With r2SCAN meta-GGA, we obtain for BiAgS [Pnma, orthorhombic] a volume of 28.4 A^3/atom.

Calculations on Sc3Cs4O6 [P-31m, trigonal] with r2SCAN meta-GGA yield a volume of 24.8 A^3/atom.

With r2SCAN meta-GGA, we obtain for Ti21Sc6C26 [R-3m, rhombohedral] a volume of 10.9 A^3/atom.

With r2SCAN+rVV10, we obtain for VAlGe [Fdd2] a volume of 14.4 A^3/atom.

With vdW-DF-cx, we obtain for 2H-tin(IV) sulfide a volume of 22.7 A^3/atom.

Calculations on Be4MgTe5 [Cmc21, orthorhombic] with r2SCAN+rVV10 yield a volume of 24.3 A^3/atom.

With rev-vdW-DF2, we obtain for Cs2Th2As3 [R-3m] a volume of 38.8 A^3/atom.

Experiment gives Si3N4 (P63/m) a volume of 10.39 Å³/atom (200 K, diffraction). Calculations on Si3N4 (trisilicon tetranitride) [C2/m, monoclinic] with r2SCAN meta-GGA yield a volume of 10.9 A^3/atom.

Calculations on GaFe6Sb3 [P4/mmm, tetragonal] with r2SCAN meta-GGA yield a volume of 16.7 A^3/atom.

With r2SCAN meta-GGA, we obtain for Os2IrO6 [P42/mnm, tetragonal] a volume of 10.6 A^3/atom.

With HSE06 hybrid DFT, we obtain for HgTiO3 (mercury titanate) [R-3, rhombohedral] a volume of 12.3 A^3/atom.

Calculations on V3InO9 [C2/c, monoclinic] with r2SCAN meta-GGA yield a volume of 16.7 A^3/atom.

With r2SCAN+rVV10, we obtain for MnIn16Ga18SiAs36 [Pm] a volume of 24.9 A^3/atom.

Calculations on ReWC [P63mc, hexagonal] with r2SCAN meta-GGA yield a volume of 12.0 A^3/atom.

With r2SCAN meta-GGA, we obtain for ZrLa2CaO6 [Ibca, orthorhombic] a volume of 16.1 A^3/atom.

Calculations on PbTi7Sn8F48 [Fm-3m] with r2SCAN meta-GGA yield a volume of 19.6 A^3/atom.

With r2SCAN meta-GGA, we obtain for Ir3La3CsSi10 [Pmmn, orthorhombic] a volume of 20.2 A^3/atom.

Calculations on Bi5La3O8I8 [Cmm2, orthorhombic] with r2SCAN+rVV10 yield a volume of 25.2 A^3/atom.

With r2SCAN meta-GGA, we obtain for Co20CsGe6 [P-3m1, trigonal] a volume of 13.5 A^3/atom.

With r2SCAN meta-GGA, we obtain for Pd4Ni [I4/m, tetragonal] a volume of 14.3 A^3/atom.

Calculations on GaTlI4 [P21/c, monoclinic] with r2SCAN+rVV10 yield a volume of 40.8 A^3/atom.

Calculations on Ca5EuMn2N6 [Pm] with r2SCAN meta-GGA yield a volume of 16.1 A^3/atom.

With HSE06+D3, we obtain for SnCaTe2 [P4/mmm, tetragonal] a volume of 30.5 A^3/atom.

With r2SCAN meta-GGA, we obtain for Y2Zr4C3N3 [P-3m1] a volume of 13.4 A^3/atom.

Calculations on Ti7C6N [R-3] with r2SCAN meta-GGA yield a volume of 10.0 A^3/atom.

Calculations on Ni5AlTe2 [I4/mmm] with GGA-PBEsol yield a volume of 15.2 A^3/atom.

Calculations on FeMoO4 (ferrous molybdate) [P-1, triclinic] with r2SCAN+U+rVV10 yield a volume of 13.5 A^3/atom.

Calculations on MnLaSbO6 [P312, trigonal] with r2SCAN+U yield a volume of 13.2 A^3/atom.

Calculations on SrHfB2O6 [R-3, rhombohedral] with r2SCAN meta-GGA yield a volume of 12.1 A^3/atom.

Calculations on Al17HfCa48 [P-1, triclinic] with r2SCAN meta-GGA yield a volume of 32.4 A^3/atom.

In the lab, Mg3Si4O10(OH)2 (P-1) shows a volume of 10.80 Å³/atom (diffraction). Calculations on Mg3Si4O10(OH)2 [P-1] with r2SCAN meta-GGA yield a volume of 10.9 A^3/atom.

With r2SCAN meta-GGA, we obtain for ZnThAsN [R-3m, rhombohedral] a volume of 19.2 A^3/atom.